{"formula": "InGa3Se4", "sg": "P3m1", "xc": "PBE+D3(BJ)", "volume per atom [A^3/atom]": 25.7}
{"formula": "spinel cadmium ferrite", "xc": "LDA", "remark": "not the ground state", "near-Fermi-level density of states (DOS, window half-width ≈ 0.4 eV) [states/eV per atom]": 0.503, "DOS spin polarization near EF [%]": -1.69, "largest local magnetic moment (spin contribution) [μ_B]": 4.109}
{"formula": "SbGaAs2", "sg": "P-4m2", "xc": "PBE", "lowest zone-centre optic mode frequency (negative when imaginary) [cm⁻¹]": 36.51}
{"formula": "YCl3 (yttrium chloride)", "case": "free-standing 2D crystal", "xc": "PET-OMAD-S (machine-learned potential)", "lowest zone-centre optic mode frequency (negative when imaginary) [cm⁻¹]": 49.43}
{"formula": "LuFe2Al10", "sg": "Cmcm", "xc": "PBE", "largest local magnetic moment (spin contribution) [μ_B]": 0.000}
{"formula": "Zr3GeO8", "sg": "I-42m", "case": "uniaxial strain ε = -2% along [110]", "xc": "PET-MAD-S 1.6 (machine-learned potential)", "volume per atom [A^3/atom]": 10.9, "measured": "unstrained Zr3GeO8 (I-42m): volume = 10.91 Å³/atom (diffraction)"}
{"formula": "CdS", "sg": "P3221", "xc": "rev-vdW-DF2", "ρ_calc [g cm⁻³]": 5.680, "c [Å]": 9.512, "measured": "CdS (greenockite, hexagonal, P63mc): density = 4.82 g/cm³"}
{"formula": "indium manganese oxide (InMnO3)", "sg": "Pnma", "xc": "r2SCAN", "remark": "doubtful: it includes the strain energy of another functional's geometry", "enthalpy of formation [eV/atom]": -1.91}